[LAK] rock-salt rubidium fluoride: C33 = 78.5 GPa, C44 = 10.0 GPa, C66 = 10.0 GPa; vs measured: C44 9.1 GPa (rock salt, single crystal)
[MS2] samarium aluminate perovskite: C33 = 405 GPa, C44 = 146 GPa, C66 = 146 GPa
[rev-vdW-DF2] europium titanate in #221: C33 = 351 GPa, C44 = 95.6 GPa, C66 = 95.6 GPa; vs measured: C44 116.3 GPa (cubic perovskite, single crystal, 288 K, resonant ultrasound spectroscopy)
[vdW-DF-cx] karrooite (magnesium dititanate): C33 = 253 GPa, C44 = 78.2 GPa, C66 = 50.7 GPa
[AM05] alpha-magnesium bismuthide: C33 = 68.9 GPa, C44 = 15.5 GPa, C66 = 14.5 GPa
[rev-vdW-DF2] cesium silver bismuth bromide double perovskite: C33 = 44.3 GPa, C44 = 7.5 GPa, C66 = 7.5 GPa; vs measured: C44 8.56 GPa (single crystal, inelastic X-ray scattering)
[LAK] yttrium orthoaluminate perovskite: C33 = 387 GPa, C44 = 149 GPa, C66 = 170 GPa
[vdW-DF2] indium antimonide: C33 = 41.7 GPa, C44 = 20.6 GPa, C66 = 20.6 GPa; vs measured: C44 30.7 GPa (single crystal, 298 K)
[revTPSS] Ta in Im-3m: C33 = 284 GPa, C44 = 84.7 GPa, C66 = 84.7 GPa; vs measured: C44 82.55 GPa (cubic, single crystal, 298 K)
[r2SCANh] diopside (CaMgSi2O6) in C2/c: C33 = 287 GPa, C44 = 84.5 GPa, C66 = 78.2 GPa
[DFT-LDA] orthorhombic cesium lead bromide in #62 (remark: it relaxed far from the starting structure): C33 = 17.4 GPa, C44 = 6.1 GPa, C66 = 7.8 GPa
[r2SCAN+D4] calcium metagermanate perovskite in #62: C33 = 352 GPa, C44 = 135 GPa, C66 = 152 GPa
[OFR2] lillianite Pb₃Bi₂S₆: C33 = 93.4 GPa, C44 = 2.2 GPa, C66 = 38.9 GPa
[HSE06+D3] chalcopyrite zinc tin arsenide in #122: C33 = 102 GPa, C44 = 48.9 GPa, C66 = 48.8 GPa
[r2SCAN0] alpha-WB in I41/amd: C33 = 690 GPa, C44 = 268 GPa, C66 = 297 GPa
[DFT-LDA] aluminum nitride: C33 = 370 GPa, C44 = 116 GPa, C66 = 126 GPa; vs measured: C33 395 GPa (wurtzite), C44 118 GPa (hexagonal, single crystal, 298 K), C66 135 GPa (wurtzite, 300 K, obtained as (C11-C12)/2)